Computed values

crystal	symmetry	system	observed	theory	remark	calculated band gap E_g [eV]
CuxAg1−xInTe2 (x = 0.25)	I-42d	random alloy	-	HSE06 hybrid DFT	-	0.99
ZnxMg1−xGeAs2 (x = 0.625)	I-42d	random alloy	-	HSE06 hybrid DFT	-	1.16
Cr3AsN	I4/mcm	-	-	r2SCAN meta-GGA	-	0.00
MgTe1−xOx (x = 0.062)	P63mc	random alloy	-	HSE06 hybrid DFT	-	2.42
Sb2S0.312Se2.688	Pnma	random alloy	-	HSE06 hybrid DFT	-	1.52
PbSnIBr3	Cmcm	-	-	r²SCAN+rVV10	-	1.93
rutile TaO2	P42/mnm	-	TaO2 (P42/mnm): band gap = 0.3 eV (film, spectroscopic ellipsometry)	r2SCAN meta-GGA	-	0.00
(TaxSb1−x)2O5 (x = 0.75)	C2/c	random alloy	-	HSE06 hybrid DFT	-	4.35
GdTi0.75Sc0.25O3	Pnma	random alloy	-	HSE06 hybrid DFT	-	2.25
PuH2Br	R-3m	-	-	r²SCAN+rVV10	-	0.88
TaNb4C5	Immm	-	-	r2SCAN meta-GGA	-	0.00
kotulskite (PdTe)	-	-	band gap = 0 eV (NiAs type, a metal, no gap)	r2SCAN meta-GGA	-	0.00
HgxZn1−xSe (x = 0.486)	F-43m	random alloy	-	HSE06 hybrid DFT	-	1.00
Ba2Ca(BO3)2	C2/m	-	-	r2SCAN meta-GGA	-	4.82
BaFe2(P2O7)F2	Pmmn	-	-	r²SCAN+U	-	3.49
Ge(Se1−xOx)2 (x = 0.031)	I-42d	random alloy	-	HSE06 hybrid DFT	-	2.42
Ge0.733Y0.267Te	Fm-3m	random alloy	-	HSE06 hybrid DFT	The cell didn't keep the structure that is given, since its atoms moved up to 1.3 Å from their sites, so its values are those of a distorted form	0.20
Zr2GaC	R-3m	-	-	r2SCAN meta-GGA	-	0.00
CaAl6(SO4)4(OH)12	R-3m	-	-	r²SCAN+rVV10	-	6.62
C1−xSnx (x = 0.033)	Fd-3m	random alloy	-	HSE06 hybrid DFT	-	3.58
Ba7Ir6O19	C2/m	-	-	r2SCAN meta-GGA	-	0.13
Li4BaZn3F12	R32	-	-	r2SCAN meta-GGA	-	5.75
WxCr1−xTe2 (x = 0.938)	P63/mmc	random alloy	-	HSE06 hybrid DFT	-	0.65
VxGe1−xO2 (x = 0.125)	P42/mnm	random alloy	-	HSE06 hybrid DFT	-	2.91